First-principles data

Q: What does DFT-r2SCAN give for Cs₂ReFBr₅ (100) (space group #107) (t_film = 3.7 Å) (remark: not the ground state)?
A: The magnetic moment is 0.33 μ_B/atom.

Task: estimate the DFT-HSE06 result for a (100) slab of RbMgAgTe₂ (approximately 9 Å thick, with Se on the outermost Te sites).
Answer: theoretical minimum direct band gap 2.027 eV

Task: estimate the optPBE-vdW result for Sn_W in MnWN₂ (space group #194) (1-in-8 replacement) (remark: doubtful).
Answer: total spin magnetic moment of the cell 16.97 Bohr magnetons

Task: estimate the r2SCAN+SOC result for AgIn (space group P6/mmm) (remark: doubtful: it includes the strain energy of another functional's geometry).
Answer: formation energy -0.02 eV atom⁻¹

Task: estimate the DFT-r2SCAN result for Ba₂Ag₆In (space group #164) (remark: doubtful).
Answer: elastic stiffness constant C33 67.61 GPa

Task: estimate the DFT-PBEsol result for Sb_Nb (7-fold site) in Nb₅Te₄ (space group #87) (1-in-15 replacement).
Answer: DOS near EF (about ±0.4 eV) 0.634 states/eV per atom

Task: estimate the DFT-HSE06 result for the (11-20) surface of La2Ag2SiSn (space group P3m1) (9.3 Å film).
Answer: vacuum work function 3.37 eV

Task: estimate the DFT-HSE06 result for CaCu₂S₂ (11-20) (space group #164) (t_film = 15.4 Å).
Answer: E_vac − E_VBM 4.64 eV

Task: estimate the DFT-PBEsol result for Zn_In (next to 4 Sb) in ordered InP₀.₄As₀.₂Sb₀.₄ (space group #22) (1-in-15 replacement).
Answer: substitution energy E_sub 0.18 eV

Q: What does DFT-HSE06 give for Fᵢ⁰ in In₃PAs₂ (space group #186) (36-atom host supercell)?
A: The theoretical largest eigenvalue gap in the neighborhood of the Fermi level is 0.682 eV and the theoretical occupied-unoccupied gap is 0.000 eV.
In experiments on undoped In3PAs2 (alloy, F-43m), the band gap is 0.7 eV (0 K, transmission edge and photoluminescence).

Task: estimate the DFT-HSE06 result for a neutral O vacancy in H4FeO2Br2 (space group C2/m) (36-atom cell).
Answer: theoretical largest eigenvalue gap in the neighborhood of the Fermi level 3.616 eV, theoretical occupied-unoccupied gap 3.616 eV, total spin magnetic moment of the cell 16 Bohr magnetons and maximum local spin moment 3.574 Bohr magnetons

Task: estimate the HSEsol result for V_Ge⁰ in CaCoNiGe₂ (space group #119) (25-atom host supercell).
Answer: DOS near EF (about ±0.4 eV) 0.348 states/eV per atom, spin polarisation near the Fermi level 6.57 %, total spin magnetic moment of the cell 7.718 Bohr magnetons and maximum local spin moment 1.903 Bohr magnetons